CeCr2Al20 (Fd-3m): calculated and measured properties

Volume
- lab: 16.54 Å³/atom (298 K, diffraction)
- calculated, r2SCAN: 16.15 Å³/atom